In the lab, TiRu (Pm-3m) shows a volume of 14.42 Å³/atom (diffraction). At the PBEsol level, B2 TiRu shows a mean atomic volume of 14 Å³/atom.
At the PBEsol level, SrCa₂Al in P4/mmm shows a mean atomic volume of 35 Å³/atom.
When Te (P3121) is measured, the volume is 33.94 Å³/atom (diffraction). According to r2SCAN, Te in P2₁2₁2₁ has a mean atomic volume of 39 Å³/atom.
According to rev-vdW-DF2, Bi₆SeS₅Te₃ in Cm has a mean atomic volume of 29 Å³/atom.
In the lab, CdSe (P63mc) shows a volume of 28.05 Å³/atom (diffraction). At the PBEsol level, CdSe in C2 shows a mean atomic volume of 25 Å³/atom.
At the PBEsol level, PrCo2Si2 in I4/mmm shows a mean atomic volume of 15 Å³/atom.
At the PET-MAD-S 1.6 (machine-learned potential) level, Hf₄Ta₃C₇ in C2/m shows a mean atomic volume of 12 Å³/atom.
At the r2SCAN level, Sc6S5 in C2/m shows a mean atomic volume of 19 Å³/atom.
At the r²SCAN+D3(BJ) level, Mg₆AuGa in I4/mmm shows a mean atomic volume of 19 Å³/atom.
At the r²SCAN+rVV10 level, RuIrO4 in I41md shows a mean atomic volume of 10 Å³/atom.
At the r2SCAN level, SrCa₂Nb₃O₉ in P3̄m1 shows a mean atomic volume of 13 Å³/atom.
According to r2SCAN, CsKNaUCl₆ in F4̄3m has a mean atomic volume of 32 Å³/atom.
At the r2SCAN level, Ba₄MgIn in P4/mmm shows a mean atomic volume of 49 Å³/atom.
According to HSE06+D3, AgC4N3 in Ima2 has a mean atomic volume of 16 Å³/atom.
According to PBEsol, Mn₂FePtNi₂ in P4mm has a mean atomic volume of 12 Å³/atom.
At the r2SCAN level, ordered Zr₀.₇₅Ti₀.₂₅CoGe in Cm shows a mean atomic volume of 15 Å³/atom.